{"compound": "Hf₃N₄", "space_group": "R3̄m, No. 166", "method": "r2SCAN+rVV10", "K_0 [GPa]": 229, "observed": "Hf3N4 (I-43d): bulk modulus 227 GPa (powder, compression measurements)"}